First-principles data

Ga3PAs2 in P3m1, #156 was studied in r²SCAN, where its heat of formation equals -0.5 eV atom⁻¹.
ordered CsCl0.6Br0.4 in Cmmm, #65 ([010] axis strained uniaxially by -1%) was studied in MACE-MPA-0 (machine-learned potential), where its atomic volume equals 39 A^3/atom.
Measurements on CaTiO3 (Pnma) find a volume of 11.17 Å³/atom (298 K, diffraction). calcium titanium oxide (CaTiO3) in P4mm, #99 was studied in r²SCAN, where its atomic volume equals 12 A^3/atom.
MgSnSeTe in P-6m2 was studied in LDA, where its atomic volume equals 35 A^3/atom.
GaAlBN3 in P3m1, #156 (at a pressure of 3 GPa) was studied in PBE, where its effective mass of electrons equals 0.38 m_e.
Within PET-OMAD-S (machine-learned potential), ScInGaN3 in P-3m1, #164 is found to have a C44 of 93.60 GPa, a ν (Hill average) of 0.270, a longitudinal sound speed in the polycrystalline material of 6.923 km/s, a polycrystalline transverse sound velocity of 3.884 km/s and a Debye temperature from elastic constants of 577.9 K.
hexagonal Laves phase HfFe2 (uniaxial ε_[0001] = +2.25%, ε⊥ = 0) was studied in PBE, where its near-EF spin polarization equals -6.99 %, its maximum local spin moment equals 1.879 Bohr magnetons and its uniaxial stress (+ tensile, − compressive) equals 5.949 GPa.
SnGe in P63mc was studied in PET-OMAD-S (machine-learned potential), where its bulk modulus B equals 48 GPa.